Calculated properties

## strontium titanate in Amm2, no. 38
PET-MAD-S 1.6+D3(BJ) (machine-learned potential) results
cell volume per atom: 11.8 Å^3/atom
experimental value: SrTiO3 (Pm-3m): volume 11.91 Å³/atom (diffraction)

## 4H-silicon carbide, starting from the P63mc structure
Tersoff (force field) results
cell volume per atom: 10.4 Å^3/atom
experimental value: SiC (R3m): volume 10.35 Å³/atom (diffraction)

## silica in Pna2_1, no. 33, +1.6% [001] uniaxial strain
DFT-PBEsol results
cell volume per atom: 15.3 Å^3/atom
experimental value: unstrained SiO2 (P3221): volume 12.56 Å³/atom (diffraction)

## Zr3HfO8 in P-4m2, no. 115, +3% isotropic strain within the (110) plane
SevenNet-0 (machine-learned potential) results
cell volume per atom: 12.2 Å^3/atom

## Sr2ScTaO6 in Amm2, no. 38
SevenNet-0 (machine-learned potential) results
cell volume per atom: 13.7 Å^3/atom

## cubic SrRuO3 in Pm-3m
DFT-r2SCAN results
remark: doubtful
cell volume per atom: 12.3 Å^3/atom
experimental value: SrRuO3 (Pnma): volume 12.08 Å³/atom (diffraction)

## NiAs-type manganese telluride, -1.5% [0001] uniaxial strain
DFT-PBE results
cell volume per atom: 23.3 Å^3/atom
experimental value: unstrained MnTe (P63/mmc): volume 26.62 Å³/atom (diffraction)

## Mg2Al5 in I4/mmm, +2.4% uniaxial strain along [110]
DFT-PBEsol results
cell volume per atom: 17.9 Å^3/atom

## γ-TiFeH2 in Cmmm, no. 65, starting from the P2/m structure
MACE-MPA-0 (machine-learned potential) results
remark: not the ground state
cell volume per atom: 7.4 Å^3/atom
experimental value: TiFeH2 (P2/m): volume 7.78 Å³/atom (diffraction)

## YTaBr7F in P1, no. 1
optB88-vdW results
cell volume per atom: 30.7 Å^3/atom

## B2 TiRu in Pm-3m, +3% uniaxial strain along [001]
DFT (LDA) results
cell volume per atom: 14.1 Å^3/atom
experimental value: unstrained TiRu (Pm-3m): volume 14.42 Å³/atom (diffraction)

## ZrPtGe2 in Pmc2_1, no. 26
revTPSS results
cell volume per atom: 17.3 Å^3/atom